When a 2D sheet of In₂SeS (P3m1, no. 156) (3L) is calculated with HSE (remark: doubtful), the VBM depth below vacuum is 6.21 eV.
When BaSrHf₂O₆ (Amm2, no. 38) is calculated with GGA-PBEsol, the G_VRH is 95.75 GPa, the E_Hill is 238.6 GPa, the highest Γ-point phonon frequency of the simulation cell is 787.4 cm⁻¹, the ν_VRH is 0.246, the longitudinal wave velocity of the polycrystalline aggregate is 5.950 km s⁻¹ and the polycrystalline transverse sound velocity is 3.454 km s⁻¹.
When InAlGa₂O₆ (R3, no. 146) is calculated with GGA-PBE (remark: doubtful), the directionally averaged hole effective mass (harmonic mean) is 1.599 m_0.
We ran GGA-PBEsol on a (101) film of MoNi (about 11 Å thick ({111} on the underlying cubic axes), with Co for the outermost Ni) and found that its N(E) within ~0.2 eV of EF is 1.045 states/eV per atom.
When C40 TaSi2 (P6222) is calculated with vdW-DF-cx (remark: doubtful: it includes the strain energy of another functional's geometry), the E_form is -0.52 eV per atom. Measurements on TaSi2 (P6222) find a formation enthalpy of -27.9 kcal/mol (298 K).
We ran LDA on the point defect Nb_Mo (site 1 of 3) in TiMoN₂ (P6̄, no. 174) (doped with 11.1% niobium) and found that its N(E) within ~0.4 eV of EF is 0.210 states/eV per atom.
When YCl₃ (C2/m, no. 12) is calculated with PBE+D3(BJ), the volume is 30.0 Å3/atom. Experiment gives it a volume of 31.05 Å³/atom (diffraction).
We ran optB88-vdW on the point defect In_Li× in Li₂LuIn (Fm3̄m, no. 225) (vs. pure elements, 32 atoms/cell) and found that its defect formation enthalpy ΔHf is 0.22 eV.